Hf0.5Zr0.5O2 (Pca2₁), (101) film, ε_xx = ε_yy = +2%, single SQS cell (Hf16Zr16O64) / r²SCAN+rVV10 (remark: not checked against measurements) / lattice constant a 5.260 Å / lattice constant b 5.141 Å / lattice constant c 5.072 Å
layered hexagonal phase of AlN with a scandium cation fraction of 33.3%, constrained to stay flat, ε_xx = ε_yy = 0% referred to the wurtzite phase's (0001) plane, one SQS realization, Al32Sc16N48 / DFT-PBEsol (remark: not checked against measurements) / lattice constant a 3.268 Å / lattice constant c 4.458 Å
Zn/O co-substituted wurtzite Al0.67Sc0.33N (8.33% of cation sites Zn, 8.33% of anion sites O), cell and ions relaxed to zero stress, single Al28Sc16Zn4N44O4 SQS cell / DFT-PBEsol (remark: not checked against measurements) / lattice constant a 3.291 Å / lattice constant c 4.919 Å
chromium-doped AlN, rocksalt phase, doping level 33.3% of cation sites, cell and ions relaxed to zero stress, single Al32Cr16N48 SQS cell / r²SCAN+rVV10 (remark: not checked against measurements; an electronic state is unsure) / lattice constant a 4.085 Å
wurtzite-type AlN with zinc substituted on 8.33% and hafnium on 8.33% of the cation sites, (0001) film, ε_xx = ε_yy = -1%, single SQS cell (Al40Zn4Hf4N48) / DFT (LDA) (remark: not checked against measurements) / lattice constant a 3.112 Å / lattice constant c 5.008 Å
wurtzite-type GaN with magnesium substituted on 8.33% and zirconium on 8.33% of the cation sites, cell and ions relaxed to zero stress, single Ga40Mg4Zr4N48 SQS cell / hybrid DFT (HSE06) (remark: not checked against measurements) / lattice constant a 3.239 Å / lattice constant c 5.195 Å
polar orthorhombic (Pca21) Hf0.5Zr0.5O2 with Te on 3.12% of the cation sites, stress-free, one quasi-random Zr16Hf15TeO64 cell / DFT (r2SCAN) (remark: not checked against measurements) / lattice constant a 5.279 Å / lattice constant b 5.060 Å / lattice constant c 5.085 Å
polar orthorhombic (Pca21) Hf0.5Zr0.5O2 with Gd on 6.25% of the cation sites and compensating vacancies on 1.56% of the O sites, (001) film at -1% biaxial strain, one quasi-random Hf15Zr15Gd2O63 cell / DFT-PBEsol (remark: not checked against measurements) / lattice constant a 5.207 Å / lattice constant b 5.002 Å / lattice constant c 5.123 Å
polar orthorhombic HfO2 (S.G. 29, Pca21), 6.25% O site vacancies, uncompensated, Hf32O60 cell at its equilibrium lattice parameters / hybrid DFT (HSE06) (remark: not checked against measurements) / lattice constant a 5.245 Å / lattice constant b 5.028 Å / lattice constant c 5.027 Å
rock salt Al0.83Sc0.17N with La on 4.17% of the cation sites, stress-free, one quasi-random Al38Sc8La2N48 cell / r²SCAN+rVV10 (remark: not checked against measurements) / lattice constant a 4.211 Å
BaPb [Cmcm], c < a < b setting / DFT (r2SCAN) / lattice constant a 5.386 Å / lattice constant b 12.746 Å / lattice constant c 4.867 Å; vs measured: a = 5.29, b = 12.6, c = 4.78 Å (on the paper's own axes)
polar o-ZrO2 with 6.25% of the cations replaced by Pb and 3.12% of the O sites left vacant as compensation, cell and ions relaxed to zero stress, single Zr30Pb2O62 SQS cell / DFT (LDA) (remark: not checked against measurements) / lattice constant a 5.243 Å / lattice constant b 5.006 Å / lattice constant c 5.066 Å
Zn-Zr co-doped h-BN-like AlN (12.5% Zn, 12.5% Zr of cation sites), constrained to be planar, cell and ions relaxed to zero stress, single Al36Zn6Zr6N48 SQS cell / DFT (LDA) (remark: not checked against measurements) / lattice constant a 3.347 Å / lattice constant c 4.266 Å
layered hexagonal (held flat) AlN with Sc on 16.7% of the cation sites, clamped to the wurtzite phase's (0001) plane at +1% biaxial strain, one quasi-random Al40Sc8N48 cell / DFT (r2SCAN) (remark: not checked against measurements) / lattice constant a 3.215 Å / lattice constant c 4.410 Å
Y-doped rutile TiO2 with 1 Y replacing Ti and 1 interstitial Li per 8 formula units, lowest-energy configuration found, relaxed to zero stress, space group P1, parent rutile axes with a ≤ b / DFT (LDA) (remark: not checked against measurements) / lattice constant a 4.637 Å / lattice constant b 4.782 Å / lattice constant c 2.967 Å / volume per formula unit 32.85 Å³ / largest deviation of a cell angle from 90° 3.2 degrees
wurtzite Ga0.75Sc0.25N with Al on 8.33% of the cation sites, stress-free, one quasi-random Ga32Sc12Al4N48 cell / DFT-PBEsol / lattice constant a 3.264 Å / lattice constant c 5.175 Å
wurtzite-type GaN with zinc substituted on 16.7% and hafnium on 16.7% of the cation sites, (0001) film, ε_xx = ε_yy = -2%, single SQS cell (Ga32Zn8Hf8N48) / DFT (LDA) (remark: not checked against measurements) / lattice constant a 3.165 Å / lattice constant c 5.260 Å
w-ZnO:Be with Be at 8.33% of cation sites, (0001) film, ε_xx = ε_yy = +2%, single SQS cell (Zn44Be4O48) / r²SCAN+rVV10 (remark: not checked against measurements) / lattice constant a 3.242 Å / lattice constant c 5.016 Å
AlB2-type tantalum diboride / DFT-PBEsol / lattice constant a 3.087 Å / lattice constant c 3.281 Å; vs measured: a = 3.098, c = 3.227 Å
layered hexagonal phase of GaN with a scandium cation fraction of 25%, constrained to stay flat, ε_xx = ε_yy = -1% referred to the wurtzite phase's (0001) plane, one SQS realization, Ga36Sc12N48 / DFT (r2SCAN) (remark: not checked against measurements) / lattice constant a 3.240 Å / lattice constant c 5.060 Å
erbium-doped AlN, rocksalt phase, doping level 8.33% of cation sites, cell and ions relaxed to zero stress, single Al44Er4N48 SQS cell / DFT (r2SCAN) (remark: not checked against measurements) / lattice constant a 4.133 Å
LaPt [Cmcm], lattice constants a < c < b / DFT-PBEsol / lattice constant a 3.942 Å / lattice constant b 10.990 Å / lattice constant c 4.497 Å; vs measured: a = 3.974, b = 11.037, c = 4.558 Å (on the paper's own axes)
(111)-stacked superlattice of perovskite-structured SrTiO3 and CaHfO3, 1 and 1 cation planes in turn, stress-free, space group Pc, pseudocubic axes a ≤ b ≤ c / DFT (LDA) (remark: not checked against measurements) / lattice constant a 3.893 Å / lattice constant b 3.909 Å / lattice constant c 3.909 Å / volume per formula unit 59.48 Å³ / mean bond angle at the anions that join octahedra 154.5 degrees / largest deviation of a cell angle from 90° 0.8 degrees
rutile cell of 8 TiO2 formula units in which 1 Al and 1 Ta occupy Ti sites, lowest-energy config. found, stress = 0, SG Cm, ideal rutile axes, a ≤ b / r²SCAN+rVV10 (remark: not checked against measurements) / lattice constant a 4.580 Å / lattice constant b 4.580 Å / lattice constant c 2.957 Å / volume per formula unit 31.02 Å³ / largest deviation of a cell angle from 90° 0.3 degrees
wurtzite-type AlN with boron substituted on 8.33% and lanthanum on 8.33% of the cation sites, cell and ions relaxed to zero stress, single Al40B4La4N48 SQS cell / hybrid DFT (HSE06) (remark: not checked against measurements) / lattice constant a 3.168 Å / lattice constant c 4.971 Å
polar o-ZrO2 with 6.25% of the cations replaced by Y and 1.56% of the O sites left vacant as compensation, (111) film, ε_xx = ε_yy = -3%, single SQS cell (Zr30Y2O63) / DFT-PBEsol (remark: not checked against measurements) / lattice constant a 5.192 Å / lattice constant b 5.021 Å / lattice constant c 5.072 Å
polar orthorhombic (Pca21) ZrO2 with Y on 12.5% of the cation sites and Mo on 6.25% of the cation sites, stress-free, one quasi-random Zr26Y4Mo2O64 cell / DFT (LDA) (remark: not checked against measurements) / lattice constant a 5.240 Å / lattice constant b 5.044 Å / lattice constant c 5.056 Å
w-AlN:B with B at 6.25% of cation sites, cell and ions relaxed to zero stress, single Al45B3N48 SQS cell / DFT-PBEsol (remark: not checked against measurements) / lattice constant a 3.080 Å / lattice constant c 4.933 Å
anatase TiO2 with 4 Ti replaced by Ta and 1 Ti vacancy per 16 f.u., most favorable arrangement found, C2 symmetry, no external stress, a ≤ b in the ideal anatase frame / DFT-PBEsol (remark: not checked against measurements) / lattice constant a 3.831 Å / lattice constant b 3.831 Å / lattice constant c 9.493 Å / volume per formula unit 34.83 Å³ / largest deviation of a cell angle from 90° 0.1 degrees
TiN [Fm-3m], under a constant hydrostatic tension of 2 GPa / DFT-PBEsol / lattice constant a 4.213 Å; vs measured: TiN (Fm-3m) at ambient pressure: a = 4.244 Å
layered hexagonal phase of AlN with a lutetium cation fraction of 8.33%, constrained to stay flat, ε_xx = ε_yy = -1% referred to the wurtzite phase's (0001) plane, one SQS realization, Al44Lu4N48 / DFT-PBEsol (remark: not checked against measurements) / lattice constant a 3.133 Å / lattice constant c 4.525 Å
wurtzite-type GaN with beryllium substituted on 8.33% and silicon on 8.33% of the cation sites, cell and ions relaxed to zero stress, single Ga40Be4Si4N48 SQS cell / DFT-PBEsol (remark: not checked against measurements) / lattice constant a 3.134 Å / lattice constant c 5.109 Å